LaYSnSe (#160) was studied in PET-MAD-S 1.6 (machine-learned potential), where its cell volume per atom equals 29.7 Å³ per atom.
Within hybrid DFT (HSE06), Ta₅Ti₃C₄ (#8) is found to have a cell volume per atom of 13.4 Å³ per atom.
Within rVV10, Cu₂SnCl₆ (#146) (+3% isotropic strain within the (0001) plane) is found to have a cell volume per atom of 24.6 Å³ per atom.
Bf-TiB was studied in HSEsol+SOC, where its cell volume per atom equals 10.3 Å³ per atom. Measurements on TiB (Pnma) find a volume of 10.67 Å³/atom (diffraction).
ordered HgSe₀.₄Te₀.₆ (#119) was studied in Stillinger-Weber (force field), where its cell volume per atom equals 31.4 Å³ per atom.
Within PET-MAD-S 1.6 (machine-learned potential), ordered In₀.₅Ga₀.₅P₀.₂₅As₀.₇₅ (#156) (under 2 GPa pressure) is found to have a cell volume per atom of 24.2 Å³ per atom.
Within HISS+SOC, AuCuIn₂Se₄ (#82) is found to have a cell volume per atom of 25.7 Å³ per atom.
LiBSe₂ (#122) (under 1.5 GPa pressure) was studied in DFT (PBEsol), where its cell volume per atom equals 17.0 Å³ per atom.
Si₂CGe (#115) (under 2.5 GPa pressure) was studied in DFT (r2SCAN), where its cell volume per atom equals 14.8 Å³ per atom.
HgIn₂Te₃Se (#8) was studied in hybrid DFT (HSE06), where its cell volume per atom equals 34.6 Å³ per atom.
GeSi₂ (#74) (-3% isotropic strain within the (001) plane) was studied in DFT (LDA), where its cell volume per atom equals 19.8 Å³ per atom.
Within BEEF-vdW, Ti₂MoB₂ (#127) is found to have a cell volume per atom of 11.5 Å³ per atom.